Calculated properties

crystal, symmetry, lab value, theory, remark, result
NiTaO₄, Cmmm, -, r2SCAN, -, ρ_calc 7.88 g/cm3; decomposition energy (negative if stable) 90 meV per atom; atomization energy per atom 6.15 eV per atom
Cd₂Ge₂As₃P, C2, -, QSGW, -, QSGW direct band gap 0.88 eV
ordered Cd₀.₂₅Zn₀.₇₅S, P4̄3m, "Cd0.25Zn0.75S (alloy, P63mc): band gap = 3.2 eV (film, optical absorption)", G0W0 with the Wannier-Mott model (from r2SCAN), with the binding by the Wannier-Mott model, calculated optical bandgap at the G0W0/BSE level 3.10 eV; energy of the lowest-lying direct excitonic state at the G₀W₀+BSE level 3.10 eV
HfMnAl, Imma, -, r2SCAN, -, maximum magnetic moment on an individual atom 3.25 μB; spontaneous magnetization 0.00 T; abs(P(E_F)) 0.00 %; magnetic energy difference ΔE = E_other − E_FM (lowest-energy other order) -9 meV per magnetic atom
calcite-type GaBO₃, R3̄c, -, AFQMC on the volume (against r2SCAN), -, AFQMC volume correction 0.1 %
Al₂SnO₅, Pnnm, -, derived from DFT (r2SCAN), -, r²SCAN bandgap before the G₀W₀ correction 3.31 eV
Y₂BC₂, I4/mmm, -, HSE06, -, HSE06 bulk modulus 121 GPa; modulus of rigidity from HSE06 42 GPa; HSE06 Young's modulus 113 GPa
Cs₂LiBr₃, Cmcm, -, r2SCAN+rVV10, -, rigidity modulus 9 GPa; Young's modulus (Y) 23 GPa